DFT results

DFT-r2SCAN predicts that Fe2ScCa2Si3 (Cmcm) has a largest atomic magnetic moment of 2.43 μB, a spontaneous magnetization of 0.00 T, an absolute spin polarisation at the Fermi level of 0.0 % and an E(lowest non-FM order) − E(FM) of -110 meV per magnetic atom. r²SCAN+U gives Cs3V2Br7 (Cmmm) a largest atomic magnetic moment of 2.54 μB, a spontaneous magnetization of 0.00 T and an E(lowest non-FM order) − E(FM) of -96 meV per magnetic atom. DFT-r2SCAN predicts that Rb3NiO3 (P42nm) has a largest atomic magnetic moment of 1.71 μB, a spontaneous magnetization of 0.21 T and an E(lowest non-FM order) − E(FM) of 1 meV per magnetic atom. r²SCAN+rVV10 gives RbCrMo2O8 (P-3) (remark: the magnetic order is undecided) a largest atomic magnetic moment of 2.34 μB, a spontaneous magnetization of 0.18 T and an E(lowest non-FM order) − E(FM) of 0.0 meV per magnetic atom. r²SCAN+U gives orthorhombic perovskite lanthanum manganite a largest atomic magnetic moment of 3.51 μB, a spontaneous magnetization of 0.77 T, an absolute spin polarisation at the Fermi level of 100 % and an E(lowest non-FM order) − E(FM) of 20 meV per magnetic atom. Experimentally, it has an ordered moment of 3.87 μB (orthorhombic perovskite, powder, for Mn, earlier experiment). r²SCAN+rVV10 gives MnLiP (P4/nmm) a largest atomic magnetic moment of 3.52 μB, a spontaneous magnetization of 0.00 T and an E(lowest non-FM order) − E(FM) of -396 meV per magnetic atom. DFT-r2SCAN predicts that NiMn2O4 (Imma) has a largest atomic magnetic moment of 3.77 μB, a spontaneous magnetization of 0.96 T and an E(lowest non-FM order) − E(FM) of -80 meV per magnetic atom. Experiment gives NiMn2O4 (phase not stated) a saturation moment per atom of 0.05 μB (4.2 K, cation distribution parameter y = 0.74). DFT-r2SCAN gives NiGd2Ge2 (C2/m) (remark: the magnetic order is undecided) a largest atomic magnetic moment of 7.26 μB, a spontaneous magnetization of 0.00 T, an absolute spin polarisation at the Fermi level of 0.0 % and an E(lowest non-FM order) − E(FM) of -2 meV per magnetic atom. DFT-r2SCAN gives Co2SrS2 (I4/mmm) a largest atomic magnetic moment of 1.89 μB, a spontaneous magnetization of 0.55 T, an absolute spin polarisation at the Fermi level of 100 % and an E(lowest non-FM order) − E(FM) of 8 meV per magnetic atom. DFT-r2SCAN predicts that Fe3Ti3Ge2Si (P-62m) has a largest atomic magnetic moment of 2.10 μB and an absolute spin polarisation at the Fermi level of 28 %. r²SCAN+U gives MnSn2F6 (C2/c) a largest atomic magnetic moment of 4.25 μB, a spontaneous magnetization of 0.00 T and an E(lowest non-FM order) − E(FM) of -1 meV per magnetic atom. DFT-r2SCAN predicts that NaCo2ScO6 (Pmc21) has a largest atomic magnetic moment of 0.61 μB, a spontaneous magnetization of 0.25 T and an E(lowest non-FM order) − E(FM) of 1 meV per magnetic atom. r²SCAN+U predicts that RuMnO3 (Pnma) has a largest atomic magnetic moment of 4.08 μB, a spontaneous magnetization of 0.67 T, an absolute spin polarisation at the Fermi level of 100 % and an E(lowest non-FM order) − E(FM) of 37.1 meV per magnetic atom. r²SCAN+U predicts that MoF4 (Fmmm) has a largest atomic magnetic moment of 1.03 μB, a spontaneous magnetization of 0.00 T and an E(lowest non-FM order) − E(FM) of -46 meV per magnetic atom. DFT-r2SCAN gives Mn2LaN2 (I4/mmm) a largest atomic magnetic moment of 3.08 μB, a spontaneous magnetization of 0.00 T, an absolute spin polarisation at the Fermi level of 0.0 % and an E(lowest non-FM order) − E(FM) of -361 meV per magnetic atom. DFT-r2SCAN gives In2TiSc (P4/mmm) a largest atomic magnetic moment of 1.06 μB, a spontaneous magnetization of 0.07 T, an absolute spin polarisation at the Fermi level of 17 % and an E(lowest non-FM order) − E(FM) of -9 meV per magnetic atom. DFT-r2SCAN gives Ti2SrO4 (Cmcm) a largest atomic magnetic moment of 0.17 μB, a spontaneous magnetization of 0.00 T and an E(lowest non-FM order) − E(FM) of -13.6 meV per magnetic atom. DFT-r2SCAN predicts that Ni5Co (R32) has a largest atomic magnetic moment of 2.08 μB, a spontaneous magnetization of 1.03 T, an absolute spin polarisation at the Fermi level of 77 % and an E(lowest non-FM order) − E(FM) of 64 meV per magnetic atom. r²SCAN+rVV10 predicts that K2NiF4-type FeK2F4 has a largest atomic magnetic moment of 3.38 μB, a spontaneous magnetization of 0.00 T and an E(lowest non-FM order) − E(FM) of -50 meV per magnetic atom. DFT-r2SCAN gives Gd2RhTl8 (P4/mmm) a largest atomic magnetic moment of 7.17 μB, a spontaneous magnetization of 0.00 T, an absolute spin polarisation at the Fermi level of 0.0 % and an E(lowest non-FM order) − E(FM) of -17 meV per magnetic atom. r²SCAN+U gives MoF3 (R-3c) a largest atomic magnetic moment of 1.75 μB, a spontaneous magnetization of 0.00 T and an E(lowest non-FM order) − E(FM) of -12 meV per magnetic atom. When it is measured, the ordered moment is 3 μB (distorted ReO3 type, for Mo). r²SCAN+U predicts that TiCoLa2O6 (C2/m) has a largest atomic magnetic moment of 2.59 μB, a spontaneous magnetization of 0.00 T and an E(lowest non-FM order) − E(FM) of -5 meV per magnetic atom. In experiments on TiCoLa2O6 (P21/c), the ordered moment is 2.88 μB (for Co, 1.5 K, neutron powder diffraction). DFT-r2SCAN gives FeRhAs4 (P2/m) a largest atomic magnetic moment of 1.04 μB, a spontaneous magnetization of 0.00 T, an absolute spin polarisation at the Fermi level of 0.0 % and an E(lowest non-FM order) − E(FM) of -8 meV per magnetic atom. DFT-r2SCAN predicts that RhCoFe2 (Fm-3m) has a largest atomic magnetic moment of 3.28 μB, a spontaneous magnetization of 2.15 T, an absolute spin polarisation at the Fermi level of 58 % and an E(lowest non-FM order) − E(FM) of 252 meV per magnetic atom. DFT-r2SCAN gives Zr3YGdN5 (R3m) (remark: the magnetic order is undecided) a largest atomic magnetic moment of 6.91 μB, a spontaneous magnetization of 0.63 T, an absolute spin polarisation at the Fermi level of 1 % and an E(lowest non-FM order) − E(FM) of 2 meV per magnetic atom. r²SCAN+U predicts that ferric vanadate (FeVO4) (F-43m) has a largest atomic magnetic moment of 3.78 μB, a spontaneous magnetization of 0.00 T and an E(lowest non-FM order) − E(FM) of -18 meV per magnetic atom. In the lab, FeVO4 (P-1) shows an ordered moment of 4.51 μB (for Fe, the largest of three sites, along the ellipse's major axis, at 2 K, by neutron diffraction). r²SCAN+U gives PtNiO3 (Cmmm) a largest atomic magnetic moment of 1.72 μB, a spontaneous magnetization of 0.00 T and an E(lowest non-FM order) − E(FM) of -6 meV per magnetic atom. r²SCAN+U predicts that AgFeOF2 (Ima2) has a largest atomic magnetic moment of 3.85 μB, a spontaneous magnetization of 0.00 T and an E(lowest non-FM order) − E(FM) of -223 meV per magnetic atom. r²SCAN+rVV10 gives Tc2AcKO6 (Fm-3m) a largest atomic magnetic moment of 1.43 μB, a spontaneous magnetization of 0.00 T and an E(lowest non-FM order) − E(FM) of -435.5 meV per magnetic atom. DFT-r2SCAN gives cobalt monosulfide (CoS) (R-3m) a largest atomic magnetic moment of 1.09 μB, a spontaneous magnetization of 0.00 T, an absolute spin polarisation at the Fermi level of 0.0 % and an E(lowest non-FM order) − E(FM) of -46 meV per magnetic atom. r²SCAN+U predicts that Y2MgCoO6 (P21/c) has a largest atomic magnetic moment of 0.98 μB, a spontaneous magnetization of 0.00 T and an E(lowest non-FM order) − E(FM) of -1 meV per magnetic atom. DFT-PBE gives Ru2Re2EuB4 (P-4) a largest atomic magnetic moment of 6.54 μB, a spontaneous magnetization of 0.00 T, an absolute spin polarisation at the Fermi level of 0.0 % and an E(lowest non-FM order) − E(FM) of -6 meV per magnetic atom.